First-principles data

HSE06 gives InGaAsP (P-4m2) (-1.5% uniaxial strain along [001]) a V/N of 24.1 Å3/atom.
HSE06 predicts that In3AlSb2As2 (C2) (at 1.5 GPa) (remark: without LO-TO splitting) has a highest-frequency Γ mode without LO–TO splitting of 348 cm^-1.
HSE06 predicts that MgZrAuAg (F-43m) has a calculated bandgap energy of 0.00 eV.
r2SCAN predicts that monoclinic magnesium zinc selenide (MgZn3Se4) (Pm) (on the lattice of MgZn3S4) (remark: without LO-TO splitting) has a highest-frequency Γ mode without LO–TO splitting of 376 cm^-1.
CHGNet 0.3.0 (machine-learned potential) predicts that Pd8TeS (P-4) has a V/N of 16.4 Å3/atom.
LDA gives tetragonal Zr2N2O (I4/mmm) a V/N of 17.2 Å3/atom.
r2SCAN gives cubic silver copper antimonide (AgCuSb) (F-43m) (-3% biaxial strain in the (001) plane) (remark: without LO-TO splitting) a highest-frequency Γ mode without LO–TO splitting of 188 cm^-1.
r2SCAN predicts that tetragonal intermetallic Lu10CuAu (I4/mmm) (+2.4% uniaxial strain along [001]) has a lattice parameter along the a axis of 4.796 Å, a cell length c of 28.01 Å, a density of 10.36 g/cm^3, a mean nearest-neighbour distance of 3.182 Å, a shortest bond length from Au to its first coordination sphere of 2.974 Å and a maximum first-shell Au–neighbour separation r_max of 2.974 Å.
r2SCAN predicts that In3AlP3As (Amm2) has a formation enthalpy of -0.45 eV atom⁻¹.
HSE06 gives monoclinic gallium aluminum bismuth antimonide (Ga3Al2Bi3Sb2) (C2) (+0.8% biaxial strain in the (001) plane) a calculated bandgap energy of 0.00 eV.
Measurements on unstrained V (Im-3m) find a volume of 13.73 Å³/atom (diffraction). AM05 gives V (Im-3m) (-0.75% uniaxial strain along [111]) a V/N of 12.9 Å3/atom.
PBEsol predicts that orthorhombic TlPS3 (Immm) (remark: without LO-TO splitting) has a highest-frequency Γ mode without LO–TO splitting of 629 cm^-1.
In experiments on CuGaTe2 (I-42d), the formation enthalpy is -168.2 kJ/mol. PBEsol+D3(BJ) gives chalcopyrite copper gallium telluride a formation enthalpy of -0.08 eV atom⁻¹.
r2SCAN gives orthorhombic CdZn3SeTe3 (Amm2) (+0.5% biaxial strain in the (010) plane) a maximum first-shell Cd–neighbour separation r_max of 2.814 Å and a perpendicular strain ε⊥ along the (010) normal of -0.380 %.
r2SCAN predicts that orthorhombic titanium zirconium tungsten nitride (TiZrW2N4) (Amm2) has a calculated bandgap energy of 0.00 eV.
PBEsol gives monoclinic ruthenium germanide (RuGe2) (C2/m) (+1% uniaxial strain along [100], other dimensions held) a lowest zone-centre optic mode frequency (negative when imaginary) of 119.0 cm^-1.
PBEsol+SOC predicts that trigonal Mo2SSe2Te (P3m1) (on the lattice of Hf2SSe2Te) has a DOS within ~0.2 eV of EF of 0.917 states/eV per atom and a maximum local spin moment of 0.001 μ_B.
HSE06 gives cubic zinc titanium oxide (Zn6TiO8) (Fm-3m) a calculated minimum direct band gap of 3.131 eV.
PET-MAD-S 1.6 (machine-learned potential) gives Sr2PdAg (R3m) a polycrystalline shear modulus in the Voigt-Reuss-Hill approximation of 13.35 GPa, a VRH Young's modulus of 35.21 GPa, an elastic tensor component C11 of 63.95 GPa, an elastic tensor component C12 of 41.27 GPa, an elastic tensor component C13 of 14.80 GPa and an elastic tensor component C33 of 41.09 GPa.
PET-OMAD-S (machine-learned potential) gives double perovskite Ba2YSbO6 (remark: without LO-TO splitting) a highest-frequency Γ mode without LO–TO splitting of 732 cm^-1.
r²SCAN+SOC predicts that MoW2AlN4 (P3m1) has a V/N of 11.4 Å3/atom.
r2SCAN gives monoclinic Ag2CdGeTe2Se2 (C2) (+0.75% biaxial strain in the (100) plane) (remark: without LO-TO splitting) a highest-frequency Γ mode without LO–TO splitting of 251 cm^-1.
mBEEF predicts that trigonal Ba3HfTiSnO9 (P3m1) has a formation enthalpy of -3.18 eV atom⁻¹.
rigid-ion Morse (force field) gives rhombohedral barium strontium scandium oxide (Ba2SrSc4O9) (R-3m) (remark: doubtful: the cell and its end members may not have kept one structure) a mixing enthalpy with respect to R-3m Ba3Sc4O9 and R-3m Sr3Sc4O9 of 17.75 meV per atom.
r2SCAN gives CuPt-ordered InAlP2 (+2% uniaxial strain along [0001]) an E_strained − E_unstrained of 3.857 meV per atom and a uniaxial stress σ (positive in tension) of 2.721 GPa.
r2SCAN predicts that orthorhombic magnesium tantalum niobium nitride (Mg6TaNbN6) (Amm2) has a polycrystalline shear modulus in the Voigt-Reuss-Hill approximation of 54.25 GPa, a VRH Young's modulus of 139.7 GPa, a highest phonon frequency at q = 0 for the cell used in the calculation of 853.8 cm^-1, a mixing enthalpy with respect to Cmcm Mg3TaN3 and Cmcm Mg3NbN3 of 0.039 meV per atom, a ν (Hill average) of 0.287 and a speed of sound (longitudinal, polycrystalline) of 6.314 km/s.
MACE-MPA-0 (machine-learned potential) gives monoclinic palladium germanide (Pd4Ge) (P2/m) a V/N of 16.3 Å3/atom.
PET-OMat-S (machine-learned potential) gives rhombohedral intermetallic Co2NiSn2 (R3m) a compression modulus of 126 GPa.
r²SCAN+SOC gives tetragonal In2SeCl4 (I4/mmm) a V/N of 31.0 Å3/atom.
OFR2 predicts that trigonal gold indium antimonide (AuInSb) (P3m1) (remark: doubtful: it relaxed to a cell whose proportions differ from the given one's by over 8%) has a formation enthalpy of -0.10 eV atom⁻¹.
PBEsol gives orthorhombic In4NAs3 (Amm2) a DOS within ~0.2 eV of EF of 0.172 states/eV per atom.
r²SCAN+rVV10 predicts that rhombohedral nickel zirconium oxide (NiZrO3) (R-3) (+1.5% biaxial strain in the (10-10) plane) has a calculated bandgap energy of 2.64 eV.